First-principles data

When Sn3Ge3Si4 [Imm2, #44] (under biaxial strain of -1.5% in the (001) plane) is calculated with DFT (PBE), the longest Ge bond length in the first coordination shell is 2.629 angstrom and the out-of-plane strain normal to (001) is 1.293 %.

We ran LDA (VWN) on HfSnP2I2 [Pm] and found that its DOS within ~0.2 eV of EF is 0.351 states/eV per atom.

We ran DFT (PBE) on orthorhombic tridymite (silica) [C2221, #20] and found that its calculated bandgap is 5.57 eV. In experiments on SiO2 (phase not stated), the band gap is 9.0 eV (300 K).

We ran r2SCAN meta-GGA on Rb [Im-3m] and found that its atomic volume is 94.6 Å³ per atom. Measurements on Rb (Im-3m) find a volume of 88.70 Å³/atom (90 K, diffraction).

We ran DFT (PBEsol) on copper(II) sulfide [P42/mmc, #131] (+1.6% [100] uniaxial strain) and found that its calculated bandgap is 0.00 eV.

When VRuO4 [Cmmm, #65] (under biaxial strain of +0.5% in the (001) plane) is calculated with DFT (PBEsol), the longest V bond length in the first coordination shell is 1.895 angstrom and the out-of-plane strain normal to (001) is -0.485 %.

We ran DFT-LDA on ScGe2BiSe5 [P3m1, #156] (under biaxial strain of -1% in the (0001) plane) and found that its calculated bandgap is 0.00 eV.

We ran MACE-MPA-0 (machine-learned potential) on cesium dihydrogen arsenate [P21/m, #11] and found that its atomic volume is 16.7 Å³ per atom. When CsH2AsO4 (Fdd2) is measured, the volume is 15.72 Å³/atom (diffraction).

We ran PET-OMat-S (machine-learned potential) on ZrVN2 [R-3m] (at 6 GPa) and found that its atomic volume is 10.3 Å³ per atom.

We ran DFT-LDA on Hf2AlTiC4 [Pmmm] (+0.5% uniaxial strain along [100]) and found that its atomic volume is 11.0 Å³ per atom.

When tetragonal barium titanate (under biaxial strain of +1.2% in the (110) plane) is calculated with r2SCAN meta-GGA (remark: doubtful), the harmonic mean of the directional hole effective masses is 1.263 m_0.

When AgAlTe2 [R-3m] is calculated with DFT (PBE), the formation enthalpy is -0.21 eV per atom.

When Al3Ga2Y3N8 [Cm, #8] is calculated with DFT (PBEsol), the ρ is 5.679 g/cc, the average nearest-neighbor distance is 2.125 angstrom, the a-axis length is 20.40 angstrom, the b-axis lattice constant is 3.132 angstrom, the length of lattice vector c is 5.513 angstrom and the β (conventional cell) is 95.90 degrees.

We ran DFT-LDA on ZnSnP2 [Pmn21] and found that its ρ is 4.671 g/cc, its average nearest-neighbor distance is 2.371 angstrom, its a-axis length is 3.972 angstrom, its b-axis lattice constant is 7.903 angstrom and its length of lattice vector c is 5.572 angstrom. Experimentally, ZnSnP2 (chalcopyrite, I-42d) has a density of 4.527 g/cm³ (X-ray).

When calcium plumbate [Pbam, #55] is calculated with DFT (PBEsol), the average electron effective mass is 0.37 m_0.

When Fe2CoNi [Fm-3m] (at 6 GPa) is calculated with DFT (PBEsol), the a-axis length is 5.557 angstrom, the ρ is 8.877 g/cc and the average nearest-neighbor distance is 2.406 angstrom.

We ran DFT (PBE) on lonsdaleite (carbon) (under biaxial strain of +1% in the (0001) plane) and found that its atomic volume is 5.8 Å³ per atom. Experimentally, unstrained C (P63/mmc) has a volume of 5.56 Å³/atom (diffraction).

When In2Al2N3Sb [P3m1] (-2% biaxial strain in the (0001) plane) is calculated with r2SCAN+D3(BJ), the calculated bandgap is 0.00 eV.

We ran DFT (PBE) on TiWAl10 [P312] (remark: doubtful) and found that its DOS within ~0.4 eV of EF is 0.454 states/eV per atom, its spin polarisation in the vicinity of the Fermi level is -9.55 % and its largest local spin magnetic moment μ_spin is 0.373 Bohr magnetons.

We ran DFT (PBE) on NaKGeF6 [F-43m, #216] (remark: doubtful) and found that its harmonic mean of the directional hole effective masses is 4.856 m_0.

We ran DFT (PBEsol) on PtZnF6 [R-3m, #166] and found that its ρ is 4.412 g/cc, its average nearest-neighbor distance is 1.971 angstrom and its length of lattice vector c is 5.653 angstrom. Measurements on PtZnF6 (LiSbF6 type, R-3) find a density of 6.31 g/cm³ (powder).

When Mg4GeSiO8 [P3m1, #156] (+1.6% [0001] uniaxial strain) is calculated with WC, the average electron effective mass is 0.41 m_0.

We ran DFT (PBE) on ScHfCo4 [F-43m] and found that its DOS within ~0.2 eV of EF is 1.089 states/eV per atom.

We ran DFT (PBEsol) on LaScB2O6 [R-3] (remark: doubtful) and found that its average electron effective mass is 2.95 m_0.

When TaMo3S8 [P-6m2] (+3% biaxial strain in the (0001) plane) is calculated with PBE+D3(BJ), the atomic volume is 18.5 Å³ per atom.

When alpha′-InAg3 [Pm-3m, #221] is calculated with PET-MAD-S 1.6 (machine-learned potential), the formation enthalpy is -0.03 eV per atom.

We ran r2SCAN meta-GGA on Hf6O [P-31c, #163] ((0001) biaxial strain, ε∥ = +2%, ε⊥ = 0) and found that its calculated bandgap is 0.00 eV.

When NiPtFe [P3m1, #156] (under biaxial strain of -1% in the (0001) plane) is calculated with DFT-LDA, the calculated bandgap is 0.00 eV.

When Al3B5N8 [Pmm2, #25] (P = 3 GPa) is calculated with r2SCAN meta-GGA (remark: doubtful), the harmonic mean of the directional hole effective masses is 1.249 m_0.

We ran DFT-LDA on B2 cobalt aluminide [Pm-3m, #221] (remark: doubtful) and found that its incompressibility is 208 GPa. Measurements on CoAl (Pm-3m) find a bulk modulus of 162 GPa (CsCl type).

When NbRu [P4/mmm] is calculated with r2SCAN meta-GGA, the DOS within ~0.2 eV of EF is 1.094 states/eV per atom and the Fermi velocity averaged over the Fermi surface is 4.911 10⁵ m/s.

We ran vdW-DF-cx on rock-salt SnTe [Fm-3m] (+1.6% uniaxial strain along [110]) and found that its atomic volume is 31.6 Å³ per atom. Experimentally, unstrained SnTe (Fm-3m) has a volume of 31.11 Å³/atom (diffraction).